Simulation summary

NaCrF₄ (P2₁/c) by r2SCAN+U => maximum atomic magnetic moment μ_max 2.35 μB, magnetization 0.00 T, FM stabilisation energy against the most favourable competing order -3 meV per magnetic atom
Ba3FeMoO7 (I4mm) by r2SCAN+U => maximum atomic magnetic moment μ_max 3.84 μB, magnetization 0.00 T, FM stabilisation energy against the most favourable competing order -158 meV per magnetic atom
LiCo3Ga4 (Pmmm) by r2SCAN => maximum atomic magnetic moment μ_max 1.00 μB, magnetization 0.00 T, modulus of the electron spin polarization P(EF) 0.00 %, FM stabilisation energy against the most favourable competing order -5 meV per magnetic atom
MnCo₄Ga₅ (P4/mmm) by r2SCAN => maximum atomic magnetic moment μ_max 3.18 μB, magnetization 0.00 T, modulus of the electron spin polarization P(EF) 0.00 %, FM stabilisation energy against the most favourable competing order -8 meV per magnetic atom
La₄SiO₂ (Cmcm) by r2SCAN+rVV10 (remark: the magnetic order is undecided) => maximum atomic magnetic moment μ_max 0.08 μB, magnetization 0.06 T, modulus of the electron spin polarization P(EF) 13 %
EuAl₂S₄ (Fddd) by r2SCAN (remark: the magnetic order is undecided) => maximum atomic magnetic moment μ_max 6.88 μB, magnetization 0.51 T
MoCr₇ (R3̄m) by r2SCAN => maximum atomic magnetic moment μ_max 2.50 μB, magnetization 0.00 T, modulus of the electron spin polarization P(EF) 0.00 %, FM stabilisation energy against the most favourable competing order -257 meV per magnetic atom
hexagonal AgNiO₂ (P6₃/mmc) by r2SCAN => maximum atomic magnetic moment μ_max 0.98 μB, magnetization 0.26 T, modulus of the electron spin polarization P(EF) 100 %, FM stabilisation energy against the most favourable competing order 13 meV per magnetic atom; vs observed: AgNiO2 (2H delafossite, charge-ordered tripled cell, P6322): ordered moment = 1.552 μB (for Ni, 4 K, neutron powder diffraction)
LiCr(CO3)2 (R-3) by r2SCAN+U (remark: the magnetic order is undecided) => maximum atomic magnetic moment μ_max 2.48 μB, magnetization 0.39 T, FM stabilisation energy against the most favourable competing order 0.0 meV per magnetic atom
GdCo₁₂B₆ (R3̄m) by r2SCAN => maximum atomic magnetic moment μ_max 7.14 μB, magnetization 0.16 T, modulus of the electron spin polarization P(EF) 30 %, FM stabilisation energy against the most favourable competing order -10 meV per magnetic atom; vs observed: ordered moment = 6.9 μB (for Gd, 4 K, neutron diffraction), saturation moment per atom = 0.111 μB (SrNi12B6 type, 4.2 K)
Bi₃FeO₇ (P2₁) by r2SCAN => maximum atomic magnetic moment μ_max 3.73 μB, magnetization 0.00 T, FM stabilisation energy against the most favourable competing order -64.2 meV per magnetic atom
CuCrSnS₄ (Imma) by r2SCAN => maximum atomic magnetic moment μ_max 2.76 μB, magnetization 0.00 T, FM stabilisation energy against the most favourable competing order -18 meV per magnetic atom
GdUTe4 (Imm2) by r2SCAN => maximum atomic magnetic moment μ_max 7.05 μB, magnetization 0.00 T, modulus of the electron spin polarization P(EF) 0.00 %, FM stabilisation energy against the most favourable competing order -11 meV per magnetic atom
RaCr₂O₆ (Cmcm) by r2SCAN+U (remark: the magnetic order is undecided) => maximum atomic magnetic moment μ_max 0.85 μB, magnetization 0.17 T, FM stabilisation energy against the most favourable competing order 0.0 meV per magnetic atom
CuCo₂(PO₄)₂ (P2₁/c) by r2SCAN+U => maximum atomic magnetic moment μ_max 2.55 μB, magnetization 0.00 T, FM stabilisation energy against the most favourable competing order -4 meV per magnetic atom
A-site-ordered perovskite LaCu₃Cr₄O₁₂ by r2SCAN => maximum atomic magnetic moment μ_max 2.11 μB, magnetization 0.00 T, FM stabilisation energy against the most favourable competing order -158 meV per magnetic atom; vs observed: ordered moment = 1.6 μB (for Cr, 5 K, neutron powder diffraction)
Fe₉O₁₀ (P1̄) by r2SCAN+U => maximum atomic magnetic moment μ_max 3.93 μB, magnetization 0.35 T, FM stabilisation energy against the most favourable competing order -45 meV per magnetic atom; vs observed: Fe0.9O (alloy, Fm-3m): saturation magnetisation = 0.251 T (298 K, anomalous ferromagnetic-like off-stoichiometric sputtered film, antiferromagnetic in bulk, SQUID magnetometry)
olivine Fe₂SiSe₄ by r2SCAN => maximum atomic magnetic moment μ_max 3.41 μB, magnetization 0.00 T, FM stabilisation energy against the most favourable competing order -85 meV per magnetic atom; vs observed: ordered moment = 4.04 μB (olivine-type orthorhombic, for Fe, 80 K, powder neutron diffraction)
Cs₂V₅O₁₃ (I4mm) by r2SCAN => maximum atomic magnetic moment μ_max 0.53 μB, magnetization 0.00 T, FM stabilisation energy against the most favourable competing order -12 meV per magnetic atom
Tm₂CuO₄ (Cmce) by r2SCAN+U (remark: 4f moments left out) => maximum atomic magnetic moment μ_max 0.58 μB, magnetization 0.00 T, FM stabilisation energy against the most favourable competing order -155 meV per magnetic atom
Pr₂Dy₃Si₄ (P2₁/c) by r2SCAN (remark: 4f moments left out; the magnetic order is undecided) => maximum atomic magnetic moment μ_max 0.10 μB, magnetization 0.05 T, modulus of the electron spin polarization P(EF) 22 %, FM stabilisation energy against the most favourable competing order 3 meV per magnetic atom
L21 Co₂CrAl by r2SCAN => maximum atomic magnetic moment μ_max 1.53 μB, magnetization 0.77 T, modulus of the electron spin polarization P(EF) 97 %, FM stabilisation energy against the most favourable competing order 33 meV per magnetic atom; vs observed: saturation moment per atom = 0.388 μB (at 4.2 or 5 K)
HfTi₂Sb (P4₂/mmc) by r2SCAN (remark: the magnetic order is undecided) => maximum atomic magnetic moment μ_max 0.72 μB, magnetization 0.35 T, modulus of the electron spin polarization P(EF) 1 %, FM stabilisation energy against the most favourable competing order 0.0 meV per magnetic atom
CaV₃O₆ (P2₁/c) by r2SCAN+U (remark: the magnetic order is undecided) => maximum atomic magnetic moment μ_max 1.48 μB, magnetization 0.54 T, FM stabilisation energy against the most favourable competing order -1 meV per magnetic atom